DFT results

[DFT (PBEsol)] monoclinic indium gallium aluminum arsenide In₄Ga₂AlAs₇ in C2, no. 5, under biaxial strain of +1.6% in the (001) plane, other dimensions fixed: calculated band gap = 0.00 eV
[DFT (PBEsol)] cubic PtAsS in P2₁3, no. 198: density of states within about 0.4 eV of the Fermi energy = 0.471 states/eV per atom
[DFT (PBEsol)] MgZnSi2O6 in P3m1: calculated Eg (direct) = 1.228 eV
[DFT-LDA] CrSe in Cmcm: density of states within about 0.4 eV of the Fermi energy = 0.572 states/eV per atom, spin polarization around the Fermi energy = 49.13 %, largest local magnetic moment (spin contribution) = 3.676 μ_B [expt.: CrSe (P63/mmc): ordered moment 2.9 μB (powder, for Cr, in the basal plane, neutron diffraction)]
[GLLB-SC] C5H4Br2OS2 in C2/c, at 3 GPa: hole eff. mass (directional harmonic avg.) = 0.856 m0
[SG4] tetragonal barium platinum antimonide BaPt₂Sb₂ in I4/mmm, no. 139 (remark: without LO-TO splitting): top zone-centre optical mode = 169 1/cm
[rev-vdW-DF2] orthorhombic Au-Al compound Au₅Al in Pmmn, no. 59 (remark: doubtful): density of states within about 0.4 eV of the Fermi energy = 0.269 states/eV per atom
[HLE17] cubic cadmium cobalt aluminum oxide CdCoAl₄O₈ in F4̄3m, no. 216: net magnetization = 0.21 μB/atom
[PET-OMat-S (machine-learned potential)] tetragonal niobium germanide Nb₇Ge in I4/mmm, no. 139, -3% axial strain in the [110] direction: mean atomic volume = 17.9 Å^3/atom
[DFT (PBEsol)] V2RhPd in P4/mmm: mean atomic volume = 13.4 Å^3/atom
[HSE06 hybrid DFT] tetragonal K₂BrI in P4/mmm, no. 123: ΔHf = -1.79 eV/atom
[DFT (PBEsol)] tetragonal Sr-Ru-Pb compound SrRu₂Pb₂ in I4/mmm, no. 139: calculated band gap = 0.00 eV
[DFT (PBEsol)] trigonal YLaSiN₂O₂ in P3m1, no. 156, in the LaYCN₂O₂ lattice: calculated band gap = 0.66 eV
[DFT (PBEsol)] orthorhombic MoKCsOF₅ in Imm2, no. 44, (010) in-plane biaxial strain of -1%: net magnetization = 0.11 μB/atom
[DFT (PBEsol)] orthorhombic Sn₃CdZn₂Sr₃Ba₃ in Imm2, no. 44: calculated band gap = 0.00 eV
[HSE06+BSE] rhombohedral cadmium tin chloride CdSnCl₆ in R3̄, no. 148, in the CdRhCl₆ lattice: binding energy Eb of the lowest-energy direct exciton = 0.549 eV, lowest bright exciton energy = 2.991 eV, R(589 nm) = 13.52 %, RI at 589 nm = 2.163